Task: estimate the GW (G₀W₀@r2SCAN) result for neutral V(Ga) (site 1 of 2) in Ga₂AlN₃ in C222₁ (48-atom supercell).
Answer: theoretical maximum gap around the Fermi energy 1.899 eV and theoretical E_gap (HOMO-LUMO) 1.473 eV
In the lab, Ga2AlN3 (alloy, P63mc) shows a band gap of 4.09 eV (film, photoluminescence peak).

Q: What does r2SCAN+rVV10 give for GaAl₃B₂P₆ in C2?
A: The theoretical maximum gap around the Fermi energy is 1.080 eV and the theoretical E_gap (HOMO-LUMO) is 1.080 eV.

Q: What does HSE give for Cr substituting for Te (4-fold site) in Ga2Te5 in I4/m (1 in 20)?
A: The theoretical maximum gap around the Fermi energy is 1.681 eV, the theoretical E_gap (HOMO-LUMO) is 1.681 eV, the net spin magnetization integrated over the cell is 4 μ_B and the largest atomic spin magnetic moment is 3.850 μ_B.
Measurements on Ga2Te5 (I4/m) find a smallest direct gap of 1.36 eV (film, optical absorption corrected for scattering).

Q: What does DD-PBE0 give for neutral Ca(Sr) in Sr₂CaMoN₄ in Pmn2₁ (32-atom supercell)?
A: The theoretical maximum gap around the Fermi energy is 3.603 eV and the theoretical E_gap (HOMO-LUMO) is 3.603 eV.